Simulation summary

DFT (r2SCAN) predicts that Li2SrGeTe4 in I-42m, #121 (remark: without LO-TO splitting) has a highest phonon wavenumber at q = 0 (without LO–TO splitting) of 312 1/cm.
an index that was given by hand predicts that ZnSnBiSb in R3m, #160 (gap: HSE06, wavelength: 193, period: 100, width: 30, height: 150) (remark: with an index that was given by hand) has an ER of the wire-grid polarizer (WGP) at 193 nm of 20.2 dB, a wire-grid transmittance T at λ = 193 nm of 29 %, a film n at 193 nm of 1.64 and an imaginary part of the film's refractive index at 193 nm of 2.04.
DFT (r2SCAN) predicts that antiperovskite Mn3PdN in Pm-3m has a formation energy per atom of -0.55 eV/atom.
DFT (r2SCAN) gives FeCo3Al2 in P4/mmm, #123 a V/N of 11.4 Å³ per atom.
HSE06 with spin-orbit coupling where it matters, averaged at 300 K, over all directions gives ZnBe2S3 in Cc, #9 a HSE06 mean hole effective mass m_h* of 0.79 m_0.
r2SCAN+rVV10 predicts that La3ZnO in Imma, #74 has a V/N of 24.9 Å³ per atom.
DFT (r2SCAN) gives Li3Ni4Ge2 in P-3m1 a theoretical energy band gap of 0.00 eV.
r2SCAN+rVV10 gives Ca2Bi in I4/mmm a V/N of 32.6 Å³ per atom. Experimentally, it has a volume of 30.71 Å³/atom (diffraction).